First-principles data

NaBaP3O9 (space group P212121) by SCAN => cell parameter a 5.745 angstrom, length of lattice vector b 11.047 angstrom, unit cell dimension c 12.281 angstrom; vs experiment: a = 5.785, b = 11.055, c = 12.278 Å (diffraction, on the paper's own axes)
C (space group Fd-3m) by r2SCAN0 => cell parameter a 3.540 angstrom; vs experiment: a = 3.57 Å (diamond, experimental reference value)
CaCu5-type lanthanum pentanickel (space group No. 191) by r2SCAN => cell parameter a 4.960 angstrom, unit cell dimension c 3.938 angstrom; vs experiment: a = 5.017, c = 3.982 Å
V2CAs (space group P63/mmc) by HSE06 => cell parameter a 3.083 angstrom, unit cell dimension c 11.146 angstrom; vs experiment: a = 3.111, c = 11.39 Å (293 K, powder XRD)
blue bronze Mo10K3O30 by AM05 => cell parameter a 19.088 angstrom, length of lattice vector b 7.532 angstrom, unit cell dimension c 10.243 angstrom, lattice parameter β 120.30 deg
P2Se5 (space group P21/c) by r2SCAN => cell parameter a 7.073 angstrom, length of lattice vector b 21.166 angstrom, unit cell dimension c 5.976 angstrom, lattice parameter β 114.21 deg
InCdCsTe3 (space group No. 15) by LDA (remark: it relaxed far from the starting structure) => cell parameter a 12.392 angstrom, length of lattice vector b 12.392 angstrom, unit cell dimension c 23.734 angstrom, lattice parameter β 96.14 deg
orthorhombic Ag2SO4 (space group Fddd) by PBE => cell parameter a 5.688 angstrom, length of lattice vector b 11.834 angstrom, unit cell dimension c 12.268 angstrom; vs experiment: a = 5.82 Å (oF56, on the paper's own axes)
trigonal Te (space group P3121) by PBEsol => cell parameter a 4.311 angstrom, unit cell dimension c 5.958 angstrom; vs experiment: a = 4.45, c = 5.91 Å (hexagonal (trigonal symmetry))
srebrodolskite (dicalcium ferrite) by r2SCAN+D3 => cell parameter a 5.406 angstrom, length of lattice vector b 14.637 angstrom, unit cell dimension c 5.559 angstrom; vs experiment: a = 5.39, b = 14.68, c = 5.64 Å (diffraction, on the paper's own axes)
bismuth thiophosphate (BiPS4) (space group No. 73) by HSEsol => cell parameter a 10.978 angstrom, length of lattice vector b 10.583 angstrom, unit cell dimension c 19.458 angstrom; vs experiment: a = 10.601, b = 11.112, c = 19.661 Å (diffraction, on the paper's own axes)
orthorhombic tungsten ditelluride by vdW-DF2 => cell parameter a 3.669 angstrom, length of lattice vector b 6.490 angstrom, unit cell dimension c 15.113 angstrom; vs experiment: a = 3.477, b = 6.249, c = 14.018 Å (single crystal, 113 K, single-crystal X-ray diffraction, on the paper's own axes)
ZnCa2Si2O7 (space group No. 113) by r2SCAN+D3 => cell parameter a 7.779 angstrom, unit cell dimension c 4.969 angstrom; vs experiment: a = 7.87, c = 5.01 Å (melilite, 298 K, X-ray diffraction)
chalcopyrite lithium indium telluride (space group No. 122) by PBEsol => cell parameter a 6.456 angstrom, unit cell dimension c 12.591 angstrom; vs experiment: a = 6.398, c = 12.46 Å (chalcopyrite)
KBH4 (space group P42/nmc) by r2SCAN+D3 => cell parameter a 4.627 angstrom, unit cell dimension c 6.489 angstrom; vs experiment: a = 4.684, c = 6.571 Å (diffraction)
L12 scandium trialuminide by vdW-DF2 => cell parameter a 4.139 angstrom; vs experiment: a = 4.106 Å (L12)